Calculated properties

DFT (LDA) run on SSb2Te2, free-standing 2D crystal, +0.75% biaxial strain in its plane finished: energy relative to the unstrained cell = 0.848 meV/atom, mean in-plane stress, positive in tension = 0.651 N/m
DFT (LDA) run on tetragonal ordered AlP0.5As0.5 [P-4m2], on the lattice of Ga2PAs finished: theoretical smallest direct gap = 1.296 eV
DFT-PBE run on orthorhombic ordered Zr0.75Hf0.25O2 [Amm2], -3% uniaxial strain along [100] finished: theoretical band gap = 4.08 eV
DFT-PBE run on tetragonal BaCrO2 [P4/mmm], -3% biaxial strain in the (001) plane, other dimensions held finished: net moment = 0.00 μB per atom
vdW-DF-cx run on cubic CoFe2Ni [Fm-3m], at 3 GPa finished: density of states within about 0.2 eV of the Fermi level = 1.464 states/eV per atom, mean Fermi velocity = 1.995 10⁵ m/s, spin polarisation near the Fermi level = -80.03 %, largest spin moment on one atom = 2.643 μB
MACE-MPA-0 (machine-learned potential) run on monoclinic O8Ti3V [Cm], +1% biaxial strain in the (001) plane finished: energy relative to the unstrained cell = 1.441 meV/atom, mean in-plane stress, positive in tension = 1.962 GPa
DFT-PBE run on ZrTiO4 [Pmn21], +3% uniaxial strain along [100], other dimensions held finished: mean distance to the nearest neighbour = 1.913 Å, shortest distance from Zr to its first shell of neighbours = 1.992 Å, longest distance from Zr to its first shell of neighbours = 2.100 Å
rev-vdW-DF2 run on trigonal Bi4CdTe7 [P-3m1], on the lattice of GeBi4Te7 finished: theoretical band gap = 0.27 eV
DFT-PBE run on BaSnO2S [P4/mmm] finished: volume = 18.5 Å³ per atom
DFT-PBEsol run on TaNbS5 [Amm2] finished: volume = 23.8 Å³ per atom
WC run on tetragonal AlAs4B2Ga [P-42m] finished: elastic constant C13 = 63.55 GPa, elastic constant C33 = 185.8 GPa, elastic constant C44 = 75.12 GPa, Poisson's ratio (Hill average) = 0.232, Vickers hardness (empirical estimate) = 9.507 GPa, longitudinal speed of sound in a polycrystal = 6.121 km/s
DFT-r2SCAN run on Heusler Co2GaMn finished: net moment = 1.08 μB per atom [observed: saturation moment per atom = 0.975 μB (L2_1 full Heusler, single crystal, 50 K, vibrating sample magnetometry)]
SCAN run on Hf2PtS5Se, sheet (remark: doubtful) finished: ionization potential = 6.31 eV
MACE-MPA-0 (machine-learned potential) run on TlAlP2 [R3m] finished: lowest optical phonon at the zone centre (negative if imaginary) = 64.31 cm⁻¹
MACE-MPA-0 (machine-learned potential) run on Fe3Co2Ni [P4/mmm], +1% biaxial strain in the (100) plane, other dimensions held finished: energy relative to the unstrained cell = 2.915 meV/atom, mean in-plane stress, positive in tension = 3.926 GPa
DFT-r2SCAN run on PtPdGeSi [Pm] finished: density of states within about 0.2 eV of the Fermi level = 0.245 states/eV per atom
DFT-PBEsol run on Na4TeO5 [P-1], +1.2% biaxial strain in the (001) plane finished: theoretical band gap = 2.06 eV
DFT-PBE run on Mg3ScGaO6 [R3m] (remark: doubtful: it includes the strain energy of another functional's geometry) finished: energy of formation = -2.76 eV per atom
DFT-PBEsol run on hexagonal HfN2Si [P-6m2] finished: theoretical band gap = 0.00 eV
r²SCAN+rVV10 run on trigonal Al3As2P [P3m1] finished: energy of formation = -0.64 eV per atom
DFT-PBE run on rhombohedral AsNa2NbO6 [R32] finished: theoretical band gap = 1.68 eV
PBE+D3(BJ) run on orthorhombic GeTe4Zr [Cmc2_1] (remark: doubtful: the gap is so narrow that the bands may be crossed or inverted) finished: theoretical band gap = 0.12 eV [observed: band gap = 0.5 eV (photoresponse onset)]
MS2 run on rhombohedral Al6O12W [R-3] (remark: doubtful) finished: mean electron mass = 6.38 electron masses
MACE-MPA-0 (machine-learned potential) run on Ti3AlN [Pm-3m], +1.5% biaxial strain in the (001) plane finished: energy relative to the unstrained cell = 5.147 meV/atom, mean in-plane stress, positive in tension = 3.814 GPa